When rock-salt TaC in Fm-3m (+0.8% biaxial strain in the (001) plane) is calculated with MACE-MPA-0 (machine-learned potential), the volume is 11.3 Å³ per atom. In the lab, unstrained TaC (Fm-3m) shows a volume of 11.04 Å³/atom (diffraction).